{"compound": "Mg6P2SbAs", "space_group": "No. 12", "method": "PBE+D3(BJ)", "density of states within about 0.4 eV of the Fermi level [states/eV per atom]": 0.131}
{"compound": "Pt3Al4", "space_group": "No. 12", "method": "DFT-LDA", "density of states within about 0.4 eV of the Fermi level [states/eV per atom]": 0.364}
{"compound": "YBaCuFeO5", "space_group": "No. 99", "system": "N substitutional on O (5-fold site), 20% N substitution", "method": "DFT-LDA", "density of states within about 0.4 eV of the Fermi level [states/eV per atom]": 0.367, "spin polarisation near the Fermi level [%]": 2.28, "net spin moment of the cell [μB]": 2.824, "largest spin moment on one atom [μB]": 2.071}
{"compound": "W2MoC3", "space_group": "No. 187", "method": "LAK", "density of states within about 0.4 eV of the Fermi level [states/eV per atom]": 0.148}
{"compound": "NbSn2S6", "space_group": "No. 164", "system": "In substitutional on Sn, 12.5% In substitution", "method": "PBE+D3(BJ)", "density of states within about 0.4 eV of the Fermi level [states/eV per atom]": 0.333}
{"compound": "MoN", "space_group": "P63/mmc", "system": "O substituting for N, 25% O", "method": "vdW-DF-cx", "density of states within about 0.4 eV of the Fermi level [states/eV per atom]": 0.588}
{"compound": "In4N2PSb", "space_group": "P1", "method": "DFT (PBEsol)", "density of states within about 0.4 eV of the Fermi level [states/eV per atom]": 0.218}
{"compound": "ZnSiSb2", "space_group": "R3m", "system": "Sn substituting for Si, 1 in 13", "method": "DFT (PBE)", "density of states within about 0.4 eV of the Fermi level [states/eV per atom]": 0.217}
{"compound": "MnPdGe", "space_group": "P-62m", "method": "WC", "density of states within about 0.4 eV of the Fermi level [states/eV per atom]": 0.420, "spin polarisation near the Fermi level [%]": -41.24, "largest spin moment on one atom [μB]": 3.319}
{"compound": "NiIn2", "space_group": "No. 140", "method": "DFT (PBE)", "density of states within about 0.4 eV of the Fermi level [states/eV per atom]": 0.516}
{"compound": "La-123 (Ba2LaCu3O7)", "system": "N substitutional on O (site 2 of 4), 7.14% N substitution", "method": "DFT (PBEsol)", "density of states within about 0.4 eV of the Fermi level [states/eV per atom]": 0.377}
{"compound": "1T-HfTe2", "method": "rev-vdW-DF2", "density of states within about 0.4 eV of the Fermi level [states/eV per atom]": 0.214}
{"compound": "ordered W0.875Mo0.125", "space_group": "No. 12", "method": "DFT (PBEsol)", "density of states within about 0.4 eV of the Fermi level [states/eV per atom]": 0.501}
{"compound": "dhcp Al", "space_group": "No. 194", "method": "DFT (PBE)", "density of states within about 0.4 eV of the Fermi level [states/eV per atom]": 0.395}
{"compound": "MoVS2Se2", "space_group": "No. 156", "method": "rev-vdW-DF2", "density of states within about 0.4 eV of the Fermi level [states/eV per atom]": 0.322, "spin polarisation near the Fermi level [%]": -16.95, "largest spin moment on one atom [μB]": 0.710}
{"compound": "Mo", "space_group": "No. 229", "system": "Pb on a lattice site, 6.25% Pb substitution", "method": "r2SCAN meta-GGA", "density of states within about 0.4 eV of the Fermi level [states/eV per atom]": 0.608}
{"compound": "Li2Fe2PAs", "space_group": "P4mm", "system": "Cr substituting for Fe, 1 in 8", "method": "DFT (PBEsol)", "density of states within about 0.4 eV of the Fermi level [states/eV per atom]": 0.583, "spin polarisation near the Fermi level [%]": -20.70, "net spin moment of the cell [μB]": 3.246, "largest spin moment on one atom [μB]": 1.191}
{"compound": "Ti2HfCN2", "space_group": "No. 44", "system": "Nb substitutional on Ti (site 2 of 2), substitution level 1/10", "method": "DFT (PBEsol)", "density of states within about 0.4 eV of the Fermi level [states/eV per atom]": 0.341}
{"compound": "SnSi3C2Ge2", "space_group": "R3m", "system": "Bi substituting for Sn, 1 in 4", "method": "DFT (PBEsol)", "density of states within about 0.4 eV of the Fermi level [states/eV per atom]": 0.193}
{"compound": "V2Mn", "space_group": "P-3m1", "method": "DFT (PBE)", "density of states within about 0.4 eV of the Fermi level [states/eV per atom]": 0.823}
{"compound": "NiFe", "space_group": "No. 69", "method": "rev-vdW-DF2", "density of states within about 0.4 eV of the Fermi level [states/eV per atom]": 1.028, "spin polarisation near the Fermi level [%]": -30.15, "largest spin moment on one atom [μB]": 2.553, "lab value": "NiFe (alloy, Fm-3m): ordered moment 2.6 μB (for Fe, neutron diffuse scattering)"}
{"compound": "HfZrNbN3", "space_group": "Imm2", "method": "r²SCAN+D3(BJ)-ATM", "density of states within about 0.4 eV of the Fermi level [states/eV per atom]": 0.321}
{"compound": "GaAlAsBi", "space_group": "No. 160", "system": "Zn substitutional on Ga, substitution level 1/7", "method": "DFT-LDA", "density of states within about 0.4 eV of the Fermi level [states/eV per atom]": 0.111}
{"compound": "CoNi2PdGe2Si2", "space_group": "No. 6", "method": "DFT (PBE)", "density of states within about 0.4 eV of the Fermi level [states/eV per atom]": 0.344, "energy of mixing from CoNi3Ge2Si2 and CoPd3Ge2Si2 in the Pm structure [meV/atom]": 14.23}